DFT results

1. La2Zr2O7(110)/GaAs(110) heterojunction: r2SCAN+rVV10 with HSE06 band edges valence band offset (La2Zr2O7 relative to GaAs) -3.31 eV, conduction band offset (La2Zr2O7 relative to GaAs) 0.932 eV
2. film of ScAs(100) on tetragonal GeO2(100): r2SCAN+rVV10 shortest interatomic distance across the interface 2.14 angstrom, interface dipole potential step ΔV -2.17 eV
3. P6/mmm YCu5(0001) on P63mc CdS(0001)A, fit 2: r2SCAN+rVV10 shortest interatomic distance across the interface 2.71 angstrom, interface dipole potential step ΔV -0.0595 eV
4. AlGaAs2(100) [zincblende (110)]/Ga2Te5(121) heterojunction: r2SCAN+rVV10 with HSE06 band edges valence band offset (AlGaAs2 relative to Ga2Te5) -0.0702 eV, conduction band offset (AlGaAs2 relative to Ga2Te5) 0.185 eV
5. P63/mmc BN(0001) on Fm-3m GeTe(100), fit 3: r2SCAN+rVV10 W_sep 0.258 J/m2, shortest interatomic distance across the interface 3.41 angstrom, interface dipole potential step ΔV -0.187 eV
6. film of Cu(111) on cubic TaN(100), lattice match 2: r2SCAN+rVV10 W_sep 2.34 J/m2, shortest interatomic distance across the interface 2.59 angstrom, work function of Cu minus that of TaN 1.88 eV
7. Li3N(10-10)/NaInSe2(01-12) heterojunction: r2SCAN+rVV10 with HSE06 band edges valence band offset (Li3N relative to NaInSe2) 1.15 eV, conduction band offset (Li3N relative to NaInSe2) 1.38 eV
8. B-type pentoxide-type Nb2O5(110) with a Sb(0001) overlayer: r2SCAN+rVV10 with HSE06 band edges barrier height Φ_Bn 1.46 eV
9. orthorhombic ZnGeN2 (space group Pna21): r²SCAN electronic contribution to the dielectric constant from r2SCAN 5.49
10. film of Cu2MgSiS4(110) on BaAgSb(10-12): r2SCAN+rVV10 W_sep 0.709 J/m2, shortest interatomic distance across the interface 2.60 angstrom, interface dipole potential step ΔV 0.673 eV
11. film of Ir2P(110) on MgAl2O4(110): r2SCAN+rVV10 (remark: this method failed a lab check: work of separation) W_sep 1.57 J/m2
12. film of YGa2(10-11) on BaAl2Te4(100): r2SCAN+rVV10 (remark: this method failed a lab check: work of separation) W_sep 0.569 J/m2
13. AlW/a-HfSiO4 interface: r2SCAN with HSE06 band edges (remark: a learned potential made the glass; doubtful) barrier height Φ_Bp 4.80 eV
14. film of TiO2(110) [P4_2/mnm] on BaSnO3(110), lattice match 2: r2SCAN+rVV10 W_sep 1.05 J/m2, shortest interatomic distance across the interface 1.80 angstrom, interface dipole potential step ΔV 1.40 eV
15. Hg0.5625Cd0.4375Te/Hg0.625Cd0.375Te interface, (001) orientation, at the in-plane lattice constant of CdTe: HSE06 with spin–orbit coupling conduction band offset (Hg0.625Cd0.375Te relative to Hg0.5625Cd0.4375Te) -0.0757 eV, valence band offset (Hg0.5625Cd0.4375Te relative to Hg0.625Cd0.375Te) -0.0302 eV, theoretical E_g(Hg0.5625Cd0.4375Te) 0.315 eV, theoretical E_g(Hg0.625Cd0.375Te) 0.210 eV
16. film of Au(100) on BiS2(10-1): r2SCAN+rVV10 shortest interatomic distance across the interface 2.43 angstrom, interface dipole potential step ΔV -0.0220 eV
17. I4/mmm NbGa3(112) on Pmc21 AlInN2(010) [wurtzite (10-10)]: r2SCAN+rVV10 (remark: this method failed a lab check: work of separation) W_sep 2.08 J/m2
18. Mg2ZnS3 (space group Cmc21): HSE06 minimum vertical separation between the two lowest conduction bands near the CBM (HSE06, up to 5 eV) 1.05 eV
19. R-3c Ti2O3(0001) on F-43m CdSe(110), fit 2: r2SCAN+rVV10 (remark: this method failed a lab check: work of separation) W_sep 1.33 J/m2
20. film of Al(111) on MgNb2O6(010): r2SCAN+rVV10 shortest interatomic distance across the interface 1.83 angstrom, interface dipole potential step ΔV 0.221 eV
21. SrAl4O7 (space group C2/c): r²SCAN average volume per atom 13.1 Å^3/atom [measured: volume = 13.03 Å³/atom (diffraction)]
22. film of Re(10-10) on α-W(110): r2SCAN+rVV10 W_sep 5.95 J/m2, shortest interatomic distance across the interface 2.45 angstrom, work function of Re minus that of W -0.183 eV
23. monoclinic Y2Fe2C3 (space group C2/m, #12): r²SCAN maximum atomic magnetic moment μ_max 1.72 μ_B, μ_0M_s 0.00 T, modulus of the electron spin polarization P(E_F) 0.00 %, FM stabilisation energy against the most favourable competing order -95 meV per magnetic atom
24. film of SrO(100) on CaGeN2(100): r2SCAN+rVV10 W_sep 1.11 J/m2, shortest interatomic distance across the interface 1.85 angstrom, interface dipole potential step ΔV -2.65 eV